First-principles data

1. A-type Y2O3 (P-3m1), La substituting for Y, 1 in 18: DFT (PBE) substitution energy 0.5 eV
2. alpha-lanthanum dicarbide, substitutional Ce impurity at the La site, 1 in every 8 substituted: LAK (remark: doubtful: it includes the strain energy of another functional's geometry) substitution energy 0.3 eV
3. double perovskite strontium zinc tungstate (P2$_{1}$/c, #14): DFT (PBEsol) calculated E$_{g}$^dir 3.198 eV
4. tetragonal ordered Ba$_{0.5}$Sr$_{0.5}$Au$_{2}$O$_{4}$ (I-4, #82): DFT (LDA) (remark: doubtful) orientationally averaged effective hole mass (harmonic average) 2.680 mₑ
5. defect chalcopyrite cadmium aluminum selenide (I-4, #82), substitutional Au impurity at the Cd site, 1 in every 5 substituted: PET-OMat-S (machine-learned potential) substitution energy 1.7 eV
6. monoclinic ordered GeS$_{0.2}$Se$_{0.4}$Te$_{0.4}$ (010) surface (Cm, #8), film 8.0 angstroms in thickness: DFT (LDA) (remark: doubtful: it includes the strain energy of another functional's geometry) surface energy γ 0.4 J/m2
7. tetragonal potassium tetrafluoroaluminate (KAlF$_{4}$) (I-4m2, #119), (100) slab, film 7.3 angstroms in thickness: DFT (PBE) nearest-neighbor distance averaged over all atoms 1.876 Å, film thickness (nucleus to nucleus) 6.691 Å
8. Rb2LiInCl6 (R-3m): PBEsol+D3(BJ) (remark: doubtful: it includes the strain energy of another functional's geometry) formation energy -1.8 eV per atom
9. monoclinic ordered Zr$_{0.5}$Ti$_{0.5}$O$_{2}$ (100) surface (C2, #5), film 7.3 angstroms in thickness: DFT (PBEsol) EA 4.5 eV
10. zincblende iron mononitride, substitutional Co impurity at the Fe site, 1 in every 16 substituted: DFT (PBEsol) (remark: doubtful) cell parameter a 4.177 Å, average distance from the dopant site to its 4 nearest neighbors 1.842 Å, per-atom volume change ΔV/V$_{0}$ 0.111 %
11. Ge2SSe, sheet: DFT (r2SCAN) valence band maximum below the vacuum level 4.5 eV
12. trigonal Rb$_{2}$PdC$_{2}$ (11-20) surface (P-3m1, #164), film 10.7 angstroms in thickness: DFT (LDA) EA 1.5 eV
13. cubic aluminum arsenide: PET-MAD-S 1.6 (machine-learned potential) average volume per atom 23 Å³/atom [expt.: volume = 22.67 Å³/atom (diffraction)]
14. C15 ScAl$_{2}$, substitutional Hf impurity at the Sc site, dopant: Hf, 25%: r2SCAN+D3(BJ) mean density of states in a window of roughly ±0.4 eV centred on E$_{F}$ 0.422 states/eV per atom
15. rhombohedral ordered In$_{0.5}$Ga$_{0.5}$Se (R3m, #160), 2D slab, 4L: PBE+D3(BJ) (remark: doubtful) EA 4.4 eV
16. tetragonal LiSbTe$_{2}$ (100) surface (P-42$_{1}$m, #113), film 7.3 angstroms in thickness: rev-vdW-DF2 calculated energy band gap 0.8 eV
17. trigonal B$_{3}$P$_{2}$Sb (11-20) surface (P3m1, #156), film 6.8 angstroms in thickness: DFT (PBE) EA 4.8 eV
18. orthorhombic ZnGeN2 (Pna21), (100) surface, 11.0 Å film: DFT (PBE) surface energy γ 1.5 J/m2
19. cubic ordered Sn$_{0.25}$Si$_{0.75}$C (P-43m, #215), substitutional Ga impurity at the Sn site, 1 in every 8 substituted: DFT (r2SCAN) cell parameter a 4.514 Å, average distance from the dopant site to its 4 nearest neighbors 2.012 Å, per-atom volume change ΔV/V$_{0}$ -0.800 %
20. tungstenite (tungsten disulfide) (P6$_{3}$/mmc, #194), 2D slab, 2L: DFT (r2SCAN) valence band maximum below the vacuum level 5.5 eV [expt.: WS2 (R3m): ionisation energy = 5.74 eV (film, 1 layer)]
21. GeSb2Se2Te2, Bi substituting for Te (site 1 of 2) in a sheet, 1 in 8: rVV10 (remark: doubtful: the moment doesn't fit the electron count, so bands are partly filled on this k-mesh) net μ$_{spin}$ per cell 0.521 Bohr magnetons, largest local spin magnetic moment μ$_{spin}$ 0.061 Bohr magnetons
22. KBa2AsBr2 (Amm2, #38): DFT (PBE) calculated maximum gap around the Fermi energy 1.125 eV, calculated energy gap between occupied and unoccupied states 1.125 eV
23. triclinic LaMnFeIr$_{2}$As$_{12}$ (P-1, #2): DFT (PBEsol) average volume per atom 18 Å³/atom
24. monoclinic ordered PdGe$_{0.5}$Si$_{0.5}$ (100) surface (P2$_{1}$, #4), film 9.9 angstroms in thickness: DFT (r2SCAN) (remark: doubtful: it includes the strain energy of another functional's geometry) surface energy γ 0.6 J/m2